r2SCAN meta-GGA run on Ca3La2Th4Sb9 in Immm finished: K0 = 58 GPa
r2SCAN+rVV10 run on K6Li3Al3Sb2As4 in C2/c, no. 15 finished: K0 = 27 GPa
r2SCAN+U run on alpha-copper(II) orthovanadate finished: K0 = 78 GPa; vs experiment: bulk modulus 52 GPa (high-pressure synchrotron X-ray diffraction)
GGA-PBEsol run on MgAs2O6 in P-31m, no. 162 finished: K0 = 141 GPa